In the lab, unstrained Co0.25Pt0.75 (Pm-3m) shows a saturation moment per atom of 0.61 μB. According to mTASK, L12 CoPt3 (under biaxial strain of +2% in the (110) plane, other dimensions fixed) has a net moment of 0.78 μB per atom.

At the WC level, CaPt2GaSi in P4/nmm shows a density of states within about 0.2 eV of the Fermi level of 0.554 states/eV per atom.

According to r2SCAN+D3(BJ), Mo3Se2Te4 in No. 156 has a theoretical smallest direct gap of 0.382 eV.

At the LDA level, CsCl-type lanthanum arsenide shows a density of states within about 0.2 eV of the Fermi level of 0.535 states/eV per atom and a mean Fermi velocity of 3.370 10⁵ m/s.

According to optB88-vdW, CaTiH4 in R-3m has a density of states within about 0.2 eV of the Fermi level of 0.320 states/eV per atom.

According to r2SCAN+D3(BJ), C2H9N4O4As in No. 9 (external pressure of 1 GPa) has a lattice constant a of 6.601 Å, a density of 2.201 g/cm³, a mean distance to the nearest neighbour of 1.160 Å, a shortest distance from N to its first shell of neighbours of 1.012 Å and a longest distance from N to its first shell of neighbours of 1.037 Å.

As measured, Sb2Se3 (orthorhombic, Pnma) has a density of 5.81 g/cm³ (298 K). According to r²SCAN, antimony selenide (Sb2Se3) in No. 167 has a lattice constant a of 7.477 Å, a lattice constant c of 19.13 Å, a density of 5.167 g/cm³ and a mean distance to the nearest neighbour of 2.749 Å.

According to PET-OMat-S (machine-learned potential), InGa2TiP4 in No. 111 has a volume of 22.7 Å³ per atom.

At the HSE level, Ga2Bi2Te5 in No. 164 shows a theoretical band gap of 0.00 eV.

According to EV93, LuPd3B in No. 221 has a density of states within about 0.2 eV of the Fermi level of 0.565 states/eV per atom.

According to r2SCAN+D3(BJ), C7H9NO2S in P1 (+1.5% biaxial strain in the (100) plane) has an energy relative to the unstrained cell of 0.333 meV/atom and a mean in-plane stress, positive in tension of 0.444 GPa.

In the lab, Sn (Fd-3m) shows a volume of 34.19 Å³/atom (diffraction). At the rev-vdW-DF2 level, α-tin shows a volume of 36.1 Å³ per atom.

According to rev-vdW-DF2, carbon diselenide (CSe2) in No. 136 (external pressure of 1.5 GPa) has a mean electron mass of 0.68 electron masses.

Experimentally, NpIn3 (Pm-3m) has an ordered moment of 1.5 μB (for Np, 4 K, Mössbauer spectroscopy). According to GGA-PBEsol, NpIn3 in No. 221 has a shear modulus (Hill average) of 46.92 GPa, a Young's modulus (Hill average) of 116.2 GPa, a largest spin moment on one atom of 3.888 μB, a Poisson's ratio (Hill average) of 0.238, a longitudinal speed of sound in a polycrystal of 3.655 km/s and a transverse speed of sound in a polycrystal of 2.143 km/s.

At the PBEsol+U level, NiGaF5 in No. 71 (at the lattice parameters of ZnGaF5) shows a mean electron mass of 1.20 electron masses.

According to HSE, MgZrTe2 in P63/mmc has a volume of 24.9 Å³ per atom.

According to GGA-PBEsol, Pt2Al in No. 62 (ε_biax = +1% in the (100) plane) has a volume of 14.6 Å³ per atom.

At the rMS-RPBEl level, Cs2ScAlC4O12 in P-1 shows a volume of 15.0 Å³ per atom.

According to HSE, BaNi3 in R-3m has a density of states within about 0.2 eV of the Fermi level of 0.389 states/eV per atom and a mean Fermi velocity of 7.308 10⁵ m/s.

According to PBEsol+DMFT, Mn2RuZnC in No. 123 (remark: not the ground state) has a largest lasting moment of a d shell in the paramagnet of 2.218 μB and a largest instantaneous moment of a d shell of 2.750 μB.

Measurements on YC2 (I4/mmm) find a = 3.664, c = 6.169 Å (diffraction) and a density of 4.53 g/cm³ (tetragonal). According to r²SCAN, CaC2-type yttrium dicarbide has a lattice constant a of 3.676 Å, a lattice constant c of 6.185 Å, a density of 4.488 g/cm³, a mean distance to the nearest neighbour of 1.677 Å, a shortest distance from Y to its first shell of neighbours of 2.446 Å and a longest distance from Y to its first shell of neighbours of 2.678 Å.

At the GGA-PBEsol level, BaSrTi2O6 in P4/mmm (-0.8% biaxial strain in the (001) plane) shows a volume of 12.0 Å³ per atom.

At the r²SCAN level, LaAg2Ga2 in I4/mmm shows a density of states within about 0.2 eV of the Fermi level of 0.497 states/eV per atom.

According to SevenNet-0 (machine-learned potential), MgY2SiN4 in No. 121 has a bulk modulus of 120 GPa.

According to r²SCAN, Ta4RhFe3 in No. 123 has a net moment of 0.52 μB per atom.

At the PBEsol+DMFT level, NbRuCo4 in No. 216 (ε_biax = -0.75% in the (111) plane) shows a largest lasting moment of a d shell in the paramagnet of 0.510 μB, a largest instantaneous moment of a d shell of 1.740 μB and a mass enhancement of the quasiparticles of 1.672.

As measured, WO3 (P21/c) has a band gap of 2.7 eV (n-type). At the HSE level, tungsten trioxide (WO3) in No. 60 shows a theoretical band gap of 2.79 eV.

According to rVV10, C32H22CuN8O4S4 in No. 1 (remark: doubtful) has a mean electron mass of 2.77 electron masses.

According to r2SCAN+rVV10, C3Si5 in No. 25 has a density of states within about 0.2 eV of the Fermi level of 0.180 states/eV per atom.

At the r²SCAN level, MoWIr6Ge8 in No. 146 (external pressure of 12 GPa) shows a volume of 14.4 Å³ per atom.

According to vdW-DF, Y4Ir3Au in No. 123 (remark: doubtful: it includes the strain energy of another functional's geometry) has an energy of formation of -0.95 eV per atom.

According to BEEF-vdW, Ru2Al2Co in R3m (on the lattice of Ru2Rh2Co) has a density of states within about 0.2 eV of the Fermi level of 0.917 states/eV per atom, a spin polarisation near the Fermi level of -3.26 % and a largest spin moment on one atom of 0.858 μB.